Calculated properties

r2SCAN meta-GGA gives a (001)-oriented surface of Li3NiIr5Zn [P1] an E_surf of 1.77 J/m^2.

Measurements on SrFeO2 (P4/mmm) find an ordered moment of 3.6 μB (for Fe, 10 K, neutron powder diffraction). r2SCAN+U gives infinite-layer SrFeO2 [P4/mmm] a largest atomic magnetic moment of 3.38 μ_B, a net magnetization of 0.00 T and a magnetic energy difference ΔE = E_other − EFM (lowest-energy other order) of -130 meV per magnetic atom.

r2SCAN meta-GGA gives KSbO(OH)4 [P4/m] a V/N of 11.2 Å³ per atom.

r2SCAN meta-GGA predicts that Li2ZrWN4 [Pc] has a dh of 9.9 pC/N, a maximum shear-mode piezoelectric charge coefficient of 34.9 pC/N and a maximum thickness-shear electromechanical coupling coefficient k² of 20.9 %.

DD-r2SCANH with spin-orbit coupling predicts that CsAlSeS [P2_1/c] has a computed VBM–CBM gap of 5.36 eV.

r2SCAN meta-GGA gives CoAlO3 [R-3] (temperature: 300) a c-axis phonon thermal conductivity κph at T = 300 K (Boltzmann transport equation, r²SCAN meta-GGA) of 41.58 W/(m·K).

r2SCAN meta-GGA predicts that HfTa4AlGe2 [I4/mcm] has an enthalpy of formation of -0.40 eV atom⁻¹.

r2SCAN meta-GGA gives Mg4Al3O [R-3m] a G-modulus of 35 GPa and a Young modulus of 91 GPa.

HSE06, of the electrons alone, at long wavelengths gives ZnTaNbO6 [P4_2nm] a refractive index anisotropy (Δn) of 0.078 and a RI of 2.225.

r2SCAN+rVV10 gives Cs4GeSe4 [P-43n] a magnetic moment per atom of 0.00 μB/atom.

r2SCAN meta-GGA gives LiLaMg2 [Cmcm] a magnetic moment per atom of 0.00 μB/atom.

r2SCAN meta-GGA gives ScPt3B [P4/nmm] an enthalpy of formation of -0.85 eV atom⁻¹.

r2SCAN meta-GGA predicts that Ti3TaS4 [P-6m2] has a G-modulus of 113 GPa and a Young modulus of 275 GPa.

r2SCAN meta-GGA predicts that MgHfSb2O8 [Cmmm] has an enthalpy of formation of -2.38 eV atom⁻¹.

r2SCAN+rVV10 predicts that Pt5Hf4SnS20 [C2/m] has a V/N of 21.2 Å³ per atom.

HSE06 hybrid DFT gives Sc4Zr3O12 [P-1] a computed VBM–CBM gap of 5.82 eV.

r2SCAN meta-GGA gives YSiF [Cmcm] a magnetic moment per atom of 0.00 μB/atom.

HSE06 hybrid DFT gives ZnInAlO4 [Cmcm] an enthalpy of formation of -2.09 eV atom⁻¹.

r2SCAN meta-GGA gives TbNiSi2 [Cmcm] a K0 of 132 GPa.

r2SCAN meta-GGA gives Ca6Sn2NF [Fm-3m] a K0 of 50 GPa.

r2SCAN with the coupling to phonons predicts that ScTi4N5 [Immm] has a γ (r2SCAN, with SOC correction if any) of 14.64 mJ/(mol K²).

r2SCAN+rVV10 predicts that MgSb2S4 [Pnma] has an enthalpy of formation of -0.71 eV atom⁻¹.

MPB, on r2SCAN+rVV10 with the gap of HSE06 gives LiHfRhSn [F-43m] a min. pitch of two adjacent waveguides operating at 1550 nm of 818 nm.

r2SCAN+U predicts that Ba3CdCo2O6 [C2] has a K0 of 84 GPa.